First-principles data

We ran PET-OMat-S (machine-learned potential) on BaPtHgGa2 (I-4m2) and found that its isotropic shear modulus μ (Hill approximation) is 7.45 GPa, its E_Hill is 21.27 GPa, its c11 is 78.79 GPa, its c12 is 18.78 GPa, its c13 is 47.05 GPa and its c33 is 59.83 GPa.

When orthorhombic Ru2Ni3Al3Si2 (Amm2, no. 38) (biaxially strained by +3% in the (001) plane) is calculated with DFT-LDA, the density of states within about 0.2 eV of the Fermi energy is 0.351 states/eV per atom.

We ran PBEsol+SOC on MoPt3Cu2 (P4/mmm) (+1% biaxial strain in the (001) plane) and found that its calculated band-gap energy is 0.00 eV.

We ran DFT (PBEsol) on rutile GeO2 (P4_2/mnm, no. 136) and found that its mean atomic volume is 9.4 A^3/atom. As measured, it has a volume of 9.26 Å³/atom (diffraction).

We ran HSEsol on Ba2CoZnO2S2 (P3m1) (+3.6% biaxial strain in the (0001) plane) and found that its highest spin moment of any atom is 2.596 μ_B.

When tetragonal Au3AsS4 (I-42m, no. 121) is calculated with DFT (r2SCAN), the formation energy per atom is 0.09 eV/atom.

We ran hybrid DFT (HSE06) on monoclinic SnWS2Se2 (C2/m, no. 12) (remark: doubtful: it includes the strain energy of another functional's geometry) and found that its formation energy per atom is -0.31 eV/atom.

When triclinic Cu2HgSiS2TeSe (P1, no. 1) (-4.5% biaxial (001) strain at constant perpendicular cell length) is calculated with DFT (r2SCAN) (remark: doubtful), the hole effective mass (harmonic mean over directions) is 0.308 mₑ.